DFT results

When Eu4MgTi3O12 (P-1) is calculated with r2SCAN, the nearest neighbours (Ti–O) is 1.91 Å, the nearest neighbours (Mg–O) is 2.04 Å and the nearest neighbours (Eu–O) is 2.37 Å. We ran r2SCAN on orthorhombic Ti5Ru6Sb (Immm) and found that its resistivity times mean free path along worst axis is 39.2 ×10⁻¹⁶ Ω m². When tetragonal YPd2Si2 (I4/mmm) is calculated with r2SCAN, the theoretical band gap is 0.00 eV. In experiments on it, the band gap is 0 eV (a metal, no gap). We ran r²SCAN+rVV10 on triclinic C18H10ClN3O3 (P-1) and found that its electron mass (at 13° from a) is 3.3 m_e and its electron mass (at 20° from b) is 11 m_e.